Simulation summary

Calculations on ScMn2Si2 (#139) with SCAN+rVV10 yield a density of states within about 0.4 eV of the Fermi level of 0.516 states/eV per atom, a spin polarisation near the Fermi level of -20.82 % and a largest spin moment on one atom of 2.369 μB.
Calculations on IrSnTe4 (#12) (uniaxially strained by +3% along [001]) with rev-vdW-DF2 yield a computed band gap of 0.00 eV.
With SOGGA11, we obtain for Ca4BiTe2Br (#139) (under 2 GPa) a computed band gap of 1.06 eV.
Calculations on eta-AuSn4 (#68) (+1.6% (001) biaxial strain) with HSE03+SOC yield a volume of 25.8 Å³/atom. As measured, unstrained AuSn4 (Aea2) has a volume of 24.84 Å³/atom (diffraction).